DFT results

Within SevenNet-0 (machine-learned potential), tetragonal ZnMgTe$_{2}$ in P4/mmm is found to have a bulk modulus of 59 GPa.

Within PBEsol, orthorhombic Sn$_{2}$Cu$_{3}$Ag$_{3}$ in Pmm2 is found to have an a of 4.490 Å, a b lattice parameter of 5.801 Å, a cell length c of 4.957 Å, a mass density of 9.667 g cm⁻³, an average nearest-neighbor distance of 2.732 Å and a shortest Cu nearest-neighbour distance of 2.690 Å.

Within PBEsol, orthorhombic PbCs$_{2}$O$_{3}$ in Cmc2$_{1}$ (remark: doubtful) is found to have a m$_{h}$* (harmonic average over directions) of 2.878 m_e.

hexagonal Tl$_{3}$InC$_{3}$ in P$\bar{6}$m2 was studied in PET-MAD-S 1.6 (machine-learned potential), where its formation energy per atom equals 1.40 eV per atom.

Within RPBE, B1 InN ((001) in-plane biaxial strain of +1.5%, no out-of-plane cell relaxation) is found to have an E(ε) − E(0) of 5.653 meV/atom and a mean in-plane stress (negative in compression) of 4.562 GPa.

tetragonal Zr$_{3}$HfN$_{4}$ in P4/mmm was studied in PBE, where its density of states at the Fermi energy equals 0.314 states/eV per atom.

Within PBE, La3Ni2Ga9 in Immm is found to have a max. atomic spin moment m$_{s}$ of 0.000 μB.

Within PBE, rock-salt AgF in Fm-3m (remark: doubtful) is found to have a density of states within about 0.2 eV of the Fermi energy of 0.138 states/eV per atom.

orthorhombic TiNbGe$_{2}$ in Cmmm was studied in LDA, where its average volume per atom equals 15.6 Å^3/atom.

Within PBE, monoclinic PdNiSi$_{2}$ in P2$_{1}$/m (cell parameters taken from NiPdGe$_{2}$) is found to have an average nearest-neighbor distance of 2.414 Å and a mean first-shell distance ⟨R⟩ for the Si site of 2.555 Å.

alpha-NaS was studied in HSE06@PBE, where its theoretical energy gap equals 1.89 eV.

Within PBEsol, orthorhombic ZnMgO$_{2}$ in Pmn2$_{1}$ (biaxial ε$_{∥}$ = -1%, (001) plane) is found to have a distance from zinc to the furthest atom in its first coordination sphere of 1.987 Å and a strain perpendicular to the (001) plane of 1.053 %.

Within WC, rhombohedral BiGa in R$\bar{3}$m (remark: doubtful: it includes the strain energy of another functional's geometry) is found to have a total energy with respect to the CsCl structure type of 48.96 meV/atom.

trigonal Ge$_{2}$Ga$_{2}$Te$_{5}$ in P$\bar{3}$m1 was studied in MS2, where its density of states within about 0.2 eV of the Fermi energy equals 0.352 states/eV per atom.

orthorhombic Al$_{3}$CuRu$_{4}$Nb$_{2}$ in Amm2 was studied in LDA, where its average volume per atom equals 13.9 Å^3/atom.

Within r2SCAN, enargite-type Cu$_{3}$PSe$_{4}$ (biaxial ε$_{∥}$ = +1%, (100) plane) is found to have an E(ε) − E(0) of 1.539 meV/atom and a mean in-plane stress (negative in compression) of 1.311 GPa.

orthorhombic Sn$_{2}$Zn$_{3}$Pt$_{3}$ in Pmm2 was studied in PBEsol, where its a equals 4.086 Å, its b lattice parameter equals 5.732 Å, its cell length c equals 5.744 Å, its mass density equals 12.57 g cm⁻³, its average nearest-neighbor distance equals 2.641 Å and its shortest Sn nearest-neighbour distance equals 2.769 Å.

Within PBE, monoclinic GeSiO$_{4}$ in C2 ((001) in-plane biaxial strain of +1.5%, no out-of-plane cell relaxation) (remark: doubtful) is found to have a m$_{h}$* (harmonic average over directions) of 3.617 m_e.

Within r2SCAN, tetragonal Sn$_{2}$SiGeO$_{8}$ in I$\bar{4}$ is found to have a theoretical minimum direct band gap of 2.277 eV.

Within PET-MAD-S 1.6 (machine-learned potential), orthorhombic VTiZr$_{2}$Si$_{4}$ in Pmmm (under an applied pressure of 2.5 GPa) (remark: doubtful: the cells may differ in a second way, such as a distortion that only some of them made, so their differences needn't come from the stated change) is found to have an average volume per atom of 15.8 Å^3/atom.

WNbS3Te in P3m1 was studied in PBE+D3(BJ) (remark: doubtful), where its density of states within about 0.2 eV of the Fermi energy equals 0.864 states/eV per atom.

hexagonal GaN in P6$_{3}$/mmc (under an applied pressure of 10 GPa) was studied in GFN1-xTB (tight binding), where its C$_{44}$ equals 30.92 GPa.

Within vdW-DF2, Cs in Im-3m (-2.4% uniaxial strain along [001], other dimensions held) is found to have a density of states within about 0.2 eV of the Fermi energy of 0.982 states/eV per atom and a ⟨v$_{F}$⟩ of 6.326 10⁵ m/s.

Within PBEsol, rhombohedral Zn$_{2}$Mg$_{5}$O$_{7}$ in R$\bar{3}$m (uniaxially strained by -0.75% along [11$\bar{2}$0]) is found to have an average volume per atom of 9.4 Å^3/atom.

Within PBE, tetragonal SnTaSr$_{2}$O$_{6}$ in P4/mmm (remark: doubtful) is found to have a density of states within about 0.2 eV of the Fermi energy of 0.123 states/eV per atom.

Within PBEsol, Zn3CdSn2O8 in Pm (-1.2% uniaxial strain along [001]) is found to have an average volume per atom of 11.9 Å^3/atom.

Within PBE, Ni$_{3}$Nb$_{2}$Si Laves phase is found to have an average volume per atom of 13.1 Å^3/atom.

Within HSE06, orthorhombic GeSi$_{7}$ in Amm2 is found to have a theoretical energy gap of 1.09 eV.

Within SevenNet-l3i5+D3(BJ) (machine-learned potential), monoclinic Ta$_{2}$YLaO$_{8}$ in P2 is found to have a bulk modulus of 139 GPa.

beta-AlAgO$_{2}$ (biaxial ε$_{∥}$ = -1.2%, (010) plane) was studied in PBEsol (remark: without LO-TO splitting), where its highest Γ-point phonon frequency equals 863 cm-1. Experiment gives unstrained AlAgO2 (3-layer polytype, R-3m) a highest zone-centre phonon of 711 cm⁻¹ (powder, Raman).

Within CHGNet 0.3.0 (machine-learned potential), ZrO2 in P42/nmc (-1.2% biaxial strain in the (001) plane) is found to have a lowest optical-branch frequency at the BZ center (negative for an imaginary mode) of 63.34 cm-1.

GeBiSbTe₄ in C2/m (+1% biaxial strain in the (010) plane, other dimensions held) was studied in r2SCAN, where its E(ε) − E(0) equals 2.031 meV/atom and its mean in-plane stress (negative in compression) equals 1.043 GPa.